Computed values

1T-tin disulfide by TASK => electron effective mass 0.50 m_0
Rb4Te3Se in Pm, +3% biaxial strain in the (001) plane by hybrid DFT (HSE06) => electron effective mass 0.65 m_0
C12H10As2Te2 in P1 by r2SCAN+D3(BJ) => electron effective mass 2.16 m_0
Pb4SnSeTe4 in I4/mmm by DFT (PBEsol) (remark: doubtful: the gap is so narrow that the bands may be inverted) => electron effective mass 0.16 m_0
RbPbP in P6<sub>3</sub>mc, hexagonal by DFT (PBEsol) => electron effective mass 0.26 m_0
CsGaTe2 in Ama2 by DFT (PBEsol) => electron effective mass 0.66 m_0
LuGaO<sub>3</sub> in Imma, orthorhombic by DFT-LDA => electron effective mass 0.39 m_0
Sr2AlNbO6 in P4/mmm by DFT-LDA (remark: doubtful) => electron effective mass 0.39 m_0
C6I6 in P21/c, -2.25% biaxial strain in the (001) plane, other dimensions held by r2SCAN+D3(BJ)-ATM => electron effective mass 0.63 m_0
NbS2H in R3m by HSE06+D3(BJ) => electron effective mass 0.61 m_0
Cd5MgSSe5 in P3m1 by DFT (PBEsol) => electron effective mass 0.08 m_0
aluminum monoxide in P4<sub>1</sub>2<sub>1</sub>2, tetragonal, same cell size and shape as GaO by DFT-LDA => electron effective mass 1.13 m_0
triclinic rubrene (C<sub>42</sub>H<sub>28</sub>) by rVV10 (remark: doubtful: the cell isn't fully relaxed) => electron effective mass 4.62 m_0
Sn3Br4I2 in P-3m1, +2% biaxial strain in the (0001) plane by r2SCAN+rVV10 (remark: doubtful: the result may have an error that comes from the set-up or the analysis) => electron effective mass 0.59 m_0
neon in Fm-3m, cubic by rVV10 => electron effective mass 0.77 m_0 [experiment: Ne (solid, Fm-3m): electron mass = 0.5 m_e (from Wannier series of methyl iodide impurity, impurity absorption spectra)]
C<sub>22</sub>H<sub>12</sub>S<sub>2</sub> in P2<sub>1</sub>, monoclinic, pressure: 2 GPa by rMS-RPBEl => electron effective mass 1.94 m_0
Sr<sub>2</sub>LuO<sub>3</sub>F in P4/nmm, tetragonal by DFT (PBEsol) => electron effective mass 0.43 m_0
ordered In<sub>0.75</sub>Al<sub>0.125</sub>Ga<sub>0.125</sub>As in Amm2, orthorhombic by DFT (r2SCAN) => electron effective mass 0.03 m_0
β-acetonitrile (C<sub>2</sub>H<sub>3</sub>N) in Cmc2<sub>1</sub>, orthorhombic, pressure: 2 GPa by r2SCAN+D3(BJ) => electron effective mass 1.02 m_0
carbon tetrafluoride in Cmc2<sub>1</sub>, orthorhombic, pressure: 1 GPa by r2SCAN+rVV10 => electron effective mass 0.66 m_0
strontium titanate in I4/m, tetragonal, (001) plane strained biaxially by +2% by DFT (PBEsol) (remark: doubtful) => electron effective mass 1.92 m_0 [experiment: SrTiO3 (Pm-3m): electron mass = 1.8 mₑ (roughly, a density-of-states mass, at light doping, below 9 K, from the electronic specific heat, on Nb-doped single crystals)]
RbAlP in C2/m, monoclinic by DFT (PBEsol) => electron effective mass 0.42 m_0
ordered ScIn<sub>0.5</sub>Ga<sub>0.5</sub>O<sub>3</sub> in R3, rhombohedral, uniaxial strain ∥ [11-20]: +0.75% by mBJ => electron effective mass 0.54 m_0
C<sub>10</sub>H<sub>7</sub>P<sub>3</sub> in P-1, triclinic by DFT-LDA => electron effective mass 1.30 m_0
PbCdZn<sub>2</sub>Se<sub>4</sub> in P3m1, trigonal by SCAN => electron effective mass 0.74 m_0
Na2ThP2 in P-3m1 by DFT (r2SCAN) => electron effective mass 0.66 m_0
zirconium disulfide in P6<sub>3</sub>mc, hexagonal, (0001) plane strained biaxially by -0.5% by DFT-LDA (remark: doubtful: differences from other cells or methods may come from unequal k-meshes, smearings or other settings) => electron effective mass 0.67 m_0
CuAlF<sub>6</sub> in P-3, trigonal by optPBE-vdW (remark: doubtful) => electron effective mass 6.89 m_0
CaZn<sub>2</sub>O<sub>3</sub> in Immm, orthorhombic by HSEsol => electron effective mass 0.32 m_0
Na<sub>2</sub>ScBiSe<sub>2</sub>S<sub>2</sub> in P2/m, monoclinic by DFT (PBEsol) (remark: doubtful) => electron effective mass 0.71 m_0
KLiCrO<sub>4</sub> in I-4, tetragonal, (001) plane strained biaxially by +2% by hybrid DFT (HSE06) => electron effective mass 3.63 m_0
OsS<sub>2</sub>Br<sub>12</sub> in C2/m, monoclinic by DFT (r2SCAN) (remark: doubtful) => electron effective mass 1.83 m_0